[r²SCAN] 4H-SiC, started as P63mc (form 1) (remark: doubtful: it includes the strain energy of another functional's geometry): heat of formation = -0.36 eV atom⁻¹; vs measured: formation enthalpy -66.6 kJ/mol (4H)
[RPBE] K3NaCu4Mo4N8 [I-4m2], at 6 GPa: density of states within about 0.4 eV of the Fermi energy = 0.533 states/eV per atom
[GGA-PBEsol] RuNiBr6, two-dimensional crystal (remark: doubtful): avg. NN distance r_NN = 2.445 Å, thickness d from the bottommost to the topmost atom = 2.753 Å, unit-cell parameter a = 6.253 Å, mean distance d_avg of the 2 nearest atoms from the Br site = 2.454 Å
[WC] PdFe [R-3m], on the lattice of NiFe: total magnetic moment per atom = 1.38 μ_B/atom; vs measured: unstrained PdFe (alloy, Fm-3m): saturation moment per atom 1.685 μB (magnetic induction)
[r²SCAN+rVV10] hexagonal Sn3Sb4 [P63/m, No. 176]: volume per atom = 28.7 Å3/atom
[vdW-DF-C09] orthorhombic Hf3Zr2CN4 [Immm, No. 71], +1.2% biaxial strain in the (001) plane: density of states within about 0.2 eV of the Fermi energy = 0.289 states/eV per atom
[GGA-PBEsol] LaAl3C3 [P63/mmc], +2.4% biaxial strain in the (0001) plane, other dimensions held: avg. NN distance r_NN = 2.158 Å, shortest C–neighbor distance in the first coordination shell = 2.005 Å, distance from C to its farthest first-shell neighbor = 2.163 Å
[GGA-PBEsol] hexagonal Sr3ReH7 [P63/mmc, No. 194], -1.5% uniaxial strain along [0001]: unit-cell parameter a = 5.452 Å, unit cell dimension c = 12.70 Å, density = 4.633 g/cc, avg. NN distance r_NN = 2.022 Å, shortest H–neighbor distance in the first coordination shell = 1.791 Å, distance from H to its farthest first-shell neighbor = 2.381 Å
[PET-OMat-S+D3(BJ) (machine-learned potential)] chalcopyrite BeSiN2, +2.4% uniaxial strain along [001]: strain energy E_s = 4.846 meV per atom, σ (uniaxial, tension positive) = 7.900 GPa
[GGA-PBE] tetragonal GeO2: mean electronic dielectric constant ε_∞ = 4.360, static refractive index n(0) averaged over directions = 2.088; vs measured: electronic permittivity 4.1 (in the basal plane), refractive index 2.05 (tetragonal, rutile)
[GGA-PBEsol] tetragonal Sr2TiMnO6 [P4/mmm, No. 123] (remark: not the ground state): unit-cell parameter a = 3.852 Å, unit cell dimension c = 7.641 Å, density = 5.478 g/cc, avg. NN distance r_NN = 2.058 Å
[r²SCAN] Hf3Zr2S5Te5 [P3m1], +1.5% biaxial strain in the (0001) plane (remark: doubtful): density of states within about 0.4 eV of the Fermi energy = 0.141 states/eV per atom
[GGA-PBEsol] AlBNP [P3m1], -1% biaxial strain in the (0001) plane: unit-cell parameter a = 3.123 Å, unit cell dimension c = 5.322 Å, density = 3.057 g/cc, avg. NN distance r_NN = 1.758 Å, shortest B–neighbor distance in the first coordination shell = 1.592 Å, distance from B to its farthest first-shell neighbor = 1.592 Å
[GGA-PBEsol] orthorhombic NbTiO4 [Cmmm, No. 65]: volume per atom = 11.0 Å3/atom
[MACE-MPA-0 (machine-learned potential)] tetragonal Cs2LaTa2O8 [P4/mmm, No. 123]: heat of formation = -2.74 eV atom⁻¹
[GGA-PBEsol] monoclinic ScCu2AlO4 [C2/m, No. 12], +1.5% biaxial strain in the (001) plane, other dimensions held: CBM effective mass = 0.64 m_0
[GGA-PBE] TaNiAl2 [I-4m2], +1% uniaxial strain along [110]: volume per atom = 14.9 Å3/atom
[rSCAN] Sn2ZrTiO6 [R3m] (remark: doubtful: it includes the strain energy of another functional's geometry): heat of formation = -2.60 eV atom⁻¹
[GGA-PBE] rhombohedral InP [R-3m, No. 166]: volume per atom = 26.5 Å3/atom; vs measured: InP (F-43m): volume 25.27 Å³/atom (diffraction)
[GGA-PBE] AlN, -0.5% biaxial strain in the (0001) plane: strain energy E_s = 0.759 meV per atom, half-trace of the in-plane stress tensor (compression negative) = -2.290 GPa
[GGA-PBE] tetragonal Sr2MnCoO6 [P4/mmm, No. 123], -1.5% biaxial strain in the (110) plane: unit-cell parameter a = 3.797 Å, unit cell dimension c = 7.672 Å, density = 5.782 g/cc, avg. NN distance r_NN = 2.049 Å, shortest O–neighbor distance in the first coordination shell = 1.897 Å, distance from O to its farthest first-shell neighbor = 1.939 Å
[GGA-PBE] rhombohedral Ge2HfZrO6 [R3m, No. 160]: theoretical VBM–CBM gap = 3.55 eV
[PBE+D3(BJ)] tetragonal SnO, -1.6% biaxial strain in the (001) plane: volume per atom = 17.1 Å3/atom; vs measured: unstrained SnO (P4/nmm): volume 17.48 Å³/atom (diffraction)
[GGA-PBE] triclinic HfTi5N6 [P-1, No. 2], +2.4% biaxial strain in the (100) plane, other dimensions held (remark: doubtful: it relaxed to a cell whose proportions differ from the given one's by over 8%): density of states within about 0.4 eV of the Fermi energy = 0.430 states/eV per atom, strain energy E_s = 22.01 meV per atom, half-trace of the in-plane stress tensor (compression negative) = 13.63 GPa